crystal, space group, theory, bulk modulus [GPa], expt.
NbPt2Zn, P4/mmm, r²SCAN, 217, -
Y3RhPt2GaSn2, Amm2, r²SCAN, 117, -
LiNbWO6, P-42_1m, r²SCAN, 117, -
Y4Sc3, I4/mmm, r²SCAN, 44, -
La2Rh2In, Immm, r²SCAN, 90, -
FePd3, P6_3/mmc, r²SCAN, 185, "FePd3 (atomically ordered cubic (Cu3Au type), Pm-3m): bulk modulus 188 GPa (single crystal, high-pressure single-crystal neutron diffraction)"
pure-silica chabazite (SiO2), R-3m, r²SCAN, 68, "SiO2 (amorphous, fused silica): bulk modulus 37 GPa (approximate value)"
1T-PtS2, P-3m1, r2SCAN+rVV10, 50, -